Simulation summary

crystal, space group, method, mean atomic volume [Å³ per atom], experiment
ZrP₂S₆, P4₂/m, r2SCAN+rVV10, 23.7, -
NdMn6Ge6, P6/mmm, r2SCAN, 14.9, -
Y7Te8I5, Imm2, r2SCAN+rVV10, 37.4, -
PaCs₂F₇, C2/c, r2SCAN, 18.4, "volume 18.07 Å³/atom (100 K, diffraction)"
SbOCl₉, R3, r2SCAN+D4, 26.6, -
Ti2Ni5Pt, Cmcm, PBE, 12.5, -
Yb5Ag3, I4/mcm, r2SCAN, 27.2, volume 29.33 Å³/atom (diffraction)
PdFe₂BaO₅, Pmma, r2SCAN+U, 15.8, -
Co2Mn3O8, Pmn21, r2SCAN+U, 10.1, volume 10.16 Å³/atom (diffraction)
Bi₂U, P4/nmm, r2SCAN+rVV10, 30.4, volume 29.33 Å³/atom (diffraction)
MgPbGe₂O₆, R3̄, r2SCAN+rVV10, 12.3, -
TcRe₂O₈Cl₂, P1̄, r2SCAN+rVV10, 17.2, -
NaOH, Pbcm, r2SCAN+D3, 9.2, NaOH (P21/m): volume 10.98 Å³/atom (diffraction)
V₃O₅F, Pm, r2SCAN+U+rVV10, 10.1, -
NdLiS₂, C2/m, r2SCAN, 22.5, -
Be₃Na₂KSb₃, P6̄2m, HSEsol, 24.6, -
SrRbCl₃, Cmcm, r2SCAN+rVV10, 31.3, -
TcVCl₆, P1̄, r2SCAN+U+rVV10, 23.0, -
Ni2TeSe3, P21, r2SCAN, 19.4, -
Fe2SeS3, P21, r2SCAN, 13.9, -
ZrTi2CuN, Cmcm, r2SCAN, 14.2, -
CsBiF6, R-3, HSE06, 20.6, volume 18.78 Å³/atom (diffraction)
Cu₂YLaGe₂H₂, P3̄m1, r2SCAN, 15.7, -
Ti₂SiO₆, P4₂/mnm, r2SCAN, 9.5, -
CoAgCs₂Br₆, Fm3̄m, r2SCAN+rVV10, 29.6, -
NaSbSe₂, C2/c, r2SCAN+rVV10, 26.4, -
Co₂Sr₃O₅, C2/m, r2SCAN+U, 15.6, -
Li4GdHg4, I4/mmm, r2SCAN, 19.5, -
TiTaN3, Pnma, r2SCAN, 10.7, -
Sc₂Ba₃O₅Cl₂, I4/mmm, r2SCAN, 18.2, -
Ag2Mn3F12, C2, PBE, 14.5, -
Ta3WTe2, P4mm, r2SCAN+rVV10, 21.1, -